Computed values

With HSE06@PBE, we obtain for monoclinic Ge3Si13 [#8] (+1.6% biaxial strain in the (001) plane) a calculated electronic band gap of 0.92 eV.
With PBE0, we obtain for tetragonal SnSi3 [#115] (+3% biaxial strain in the (001) plane, other dimensions held) a calculated electronic band gap of 1.71 eV.
With DFT (PBEsol), we obtain for Ti3VSi8 [C222] (-2% biaxial strain in the (001) plane) a calculated electronic band gap of 0.00 eV.
Calculations on monoclinic Sn2Ge2SeTe3 [#6] (-0.5% biaxial strain in the (001) plane) with GW (G₀W₀@PBE) yield a calculated electronic band gap of 0.42 eV.
Calculations on tetragonal AuCu2 [#139] (+0.5% uniaxial strain along [110]) with WC yield a calculated electronic band gap of 0.00 eV.
With GW (G₀W₀@LDA), we obtain for cubic Cs2HgSe [#225] (on the lattice of Cs2HgTe) a calculated electronic band gap of 2.54 eV.
With DFT (PBEsol), we obtain for ZrHf7Si8 [Pmmm] (at 16 GPa) a calculated electronic band gap of 0.00 eV.
Calculations on RuO2 [P42/mnm] with HSE06 hybrid DFT yield a calculated electronic band gap of 0.00 eV. In experiments on RuO2 (P42/mnm), the band gap is 0 eV (a metal, no gap).
Calculations on Na2S [Pnma] with PBE0 yield a calculated electronic band gap of 3.84 eV.
Calculations on monoclinic CdHg5Te6 [#5] (+2% biaxial strain in the (001) plane) with HSE06@PBE yield a calculated electronic band gap of 1.10 eV.
Calculations on rhombohedral MgInAlO4 [#160] (-1% uniaxial strain along [1-100]) with HSE06 hybrid DFT yield a calculated electronic band gap of 4.30 eV.
Calculations on WTiO4 [P2/c] with DFT (PBE) yield a calculated electronic band gap of 0.00 eV.
Calculations on HfTiZr2O8 [P-42m] (-1.5% uniaxial strain along [001]) with GW (G₀W₀@PBE) yield a calculated electronic band gap of 5.18 eV.
Calculations on orthorhombic Nb3V2CN4 [#38] (+3% biaxial strain in the (010) plane) with r2SCAN meta-GGA yield a calculated electronic band gap of 0.00 eV.
With r2SCAN meta-GGA, we obtain for tetragonal GeSiO4 [#109] a calculated electronic band gap of 3.80 eV.
Calculations on triclinic MnSb2F12 [#2] with HSE06 hybrid DFT yield a calculated electronic band gap of 4.29 eV.